Computed values

Crystal; Symmetry; System; Method; Volume [Å³/atom]; measured
CaCdZnS3; P3m1; +1% biaxial strain in the (0001) plane; vdW-DF-C09; 25.1; -
normal spinel magnesium orthotitanate; Fd-3m; at p = 2.5 GPa; DFT (PBE); 10.6; -
In3PAsSb; Cm; -; r2SCAN meta-GGA; 29.6; -
intermetallic W3Pt2Al4; C222; -; MACE-MPA-0 (machine-learned potential); 15.1; -
Sn2Si2CGe3; R3m; at p = 3 GPa; DFT (PBEsol); 20.9; -
wurtzite zinc telluride; P63mc; -; DFT (PBE); 29.3; volume 27.59 Å³/atom (diffraction)
intermetallic RuCuAl4; P4/nmm; -; DFT (PBE); 16.6; -
ordered Sn0.25Si0.25Ge0.5; P-4m2; -; MACE-MPA-0 (machine-learned potential); 25.0; -
ZrNCl; R-3m; -; vdW-DF-cx; 17.1; volume 17.29 Å³/atom (diffraction)
ordered CuGa0.5Al0.5O2; P-3m1; -1% [11-20] uniaxial strain; DFT (PBEsol); 10.4; -
hcp Ru; P63/mmc; -; PET-OMat-S (machine-learned potential); 13.8; volume 13.55 Å³/atom (diffraction)
intermetallic PtAl3; R-3m; -; PET-OMat-S (machine-learned potential); 16.0; -
Ga5AlP5As; Cm; (001) plane strained biaxially by -0.5%; GFN1-xTB (tight binding); 23.5; -
FeMn2CGa; P4/mmm; -; DFT (PBE); 10.9; -
ordered NaBr0.75Cl0.25; Pm-3m; -; DFT (PBE); 26.4; -
Cr5P4I4; P3m1; (0001) plane strained biaxially by +1%; DFT (PBEsol); 21.0; -
tin zirconium selenide (Sn4ZrSe10); P-3m1; -; MACE-MPA-0+D3(BJ) (machine-learned potential); 25.5; -
ordered HfSiSe0.5S0.5; P4mm; -; rev-vdW-DF2; 17.3; -
Si4C; C2/m; at p = 3 GPa; DFT (PBEsol); 15.6; -
AgNi2Sn; F-43m; -; DFT (PBE); 15.1; -
tungsten tantalum oxide (WTa3O8); Pmmm; -0.8% [100] uniaxial strain; PET-MAD-S 1.6 (machine-learned potential); 11.5; -
ordered Hf0.5Ti1.5N; Amm2; -; RPBE; 13.5; -
GeSb (germanium antimonide); Fm-3m; (001) plane strained biaxially by +3%; r2SCAN meta-GGA; 25.2; -
ordered ZnS0.5Se0.5; P-4m2; (110) plane strained biaxially by +1.6%; DFT (PBE); 22.0; -
Ni4PbMn3O12; Im-3; -; PBE+U; 10.2; -
Ca2NCl (calcium nitride chloride); R-3m; -; PET-OMAD-S (machine-learned potential); 18.4; -
gadolinium copper arsenide (GdCuAs2); P4/nmm; -; DFT (PBE); 19.3; -
MnO2 (manganese dioxide); P42nm; (001) plane strained biaxially by +3%; PET-OMat-S (machine-learned potential); 10.2; unstrained MnO2 (P42/mnm): volume 9.25 Å³/atom (diffraction)
ordered Ge0.5Si0.5O2; I-4; (001) plane strained biaxially by +2.25%; r2SCAN meta-GGA; 15.8; -
Ti2WSi2Ge4; C2; -; DFT (PBEsol); 14.7; -
CuGaSTe; R3m; +1% [0001] uniaxial strain; DFT (PBEsol); 22.4; -
B3 zinc oxide; -; +3% [111] uniaxial strain; DFT (PBEsol); 12.0; unstrained ZnO (P63mc): volume 11.80 Å³/atom (diffraction)